According to HSE06 hybrid DFT, intermetallic TiPt4Al3 (#139) (remark: without LO-TO splitting) has a highest zone-center phonon frequency of 390 cm-1.
According to WC, intermetallic MgLaAg2 (#166) (remark: without LO-TO splitting) has a highest zone-center phonon frequency of 248 cm-1.
According to r2SCAN meta-GGA, hexagonal InGaO3 (P63/mmc) (+2.25% shear strain between [0001] and [11-20]) (remark: without LO-TO splitting) has a highest zone-center phonon frequency of 674 cm-1.
According to r2SCAN meta-GGA, Gd2Si2O7 (#12) (at 10 GPa) (remark: without LO-TO splitting) has a highest zone-center phonon frequency of 1084 cm-1.
According to GGA-PBEsol, YNi2Ge (yttrium nickel germanide) (#194) (remark: without LO-TO splitting) has a highest zone-center phonon frequency of 260 cm-1.
At the rVV10 level, B2ClBr5 (Pm) (at 2 GPa) (remark: without LO-TO splitting) shows a highest zone-center phonon frequency of 852 cm-1.
At the GGA-PBEsol level, Sr3Hf3Sb2P4 (#2) (remark: without LO-TO splitting) shows a highest zone-center phonon frequency of 318 cm-1.
At the r2SCAN meta-GGA level, Zn5S2Te3 (Imm2) (remark: without LO-TO splitting) shows a highest zone-center phonon frequency of 299 cm-1.
At the r2SCAN meta-GGA level, MnInAl2 (I4/mmm) (remark: without LO-TO splitting) shows a highest zone-center phonon frequency of 270 cm-1.
According to GGA-PBEsol, Ag2Te2S (#12) (remark: without LO-TO splitting) has a highest zone-center phonon frequency of 284 cm-1.
At the GGA-PBEsol level, LaPdGe2Si (#107) (ε_biax = -2% in the (100) plane) (remark: without LO-TO splitting) shows a highest zone-center phonon frequency of 359 cm-1.
According to GGA-PBEsol, Li4OBr2 (#139) (ε_[110] = +1.5%, uniaxial) (remark: without LO-TO splitting) has a highest zone-center phonon frequency of 518 cm-1.
According to r2SCAN meta-GGA, Ba2Ag2SeTeBr2 (#99) (remark: without LO-TO splitting) has a highest zone-center phonon frequency of 153 cm-1.
At the optB88-vdW level, inverse perovskite Sc3InN (ε_[110] = -3.6%, uniaxial) (remark: without LO-TO splitting) shows a highest zone-center phonon frequency of 512 cm-1.
At the r2SCAN+D3(BJ) level, BiSbAs2 (#160) (+1% [1-100] uniaxial strain, lateral dimensions fixed) (remark: without LO-TO splitting) shows a highest zone-center phonon frequency of 217 cm-1.
According to PET-OMat-S (machine-learned potential), intermetallic ScAgCuIn (#216) ((001) plane strained biaxially by +2%, remaining dimensions unchanged) (remark: without LO-TO splitting) has a highest zone-center phonon frequency of 187 cm-1.
According to r2SCAN meta-GGA, ordered In0.2Ga0.6Al0.2N (#44) (remark: without LO-TO splitting) has a highest zone-center phonon frequency of 752 cm-1.
At the HISS level, AuZn2AlTe4 (gold zinc aluminum telluride) (#121) (with the lattice vectors of AgZn2AlTe4) (remark: without LO-TO splitting) shows a highest zone-center phonon frequency of 317 cm-1.
According to HSE06 hybrid DFT, PtAg3 (Pm-3m) (-1% biaxial strain in the (111) plane) (remark: without LO-TO splitting) has a highest zone-center phonon frequency of 180 cm-1.
At the GGA-PBEsol level, GdTeSe2O (#129) (+1.2% shear, axes [100] and [001]) (remark: without LO-TO splitting) shows a highest zone-center phonon frequency of 442 cm-1.
At the r2SCAN meta-GGA level, CrAlH6 (chromium aluminum hydride) (#148) (remark: without LO-TO splitting) shows a highest zone-center phonon frequency of 2029 cm-1.
According to HSE06+D3(BJ), ZrSHCl (#160) (remark: without LO-TO splitting) has a highest zone-center phonon frequency of 1423 cm-1.
At the r2SCAN meta-GGA level, moganite (SiO2) (#15) (ε_biax = +0.5% in the (010) plane) (remark: without LO-TO splitting) shows a highest zone-center phonon frequency of 1201 cm-1. When unstrained SiO2 (P42/mnm) is measured, the highest zone-centre phonon is 966.2 cm⁻¹ (Raman).
According to GGA-PBEsol, intermetallic Hf2TiPt9 (#164) (remark: without LO-TO splitting) has a highest zone-center phonon frequency of 207 cm-1.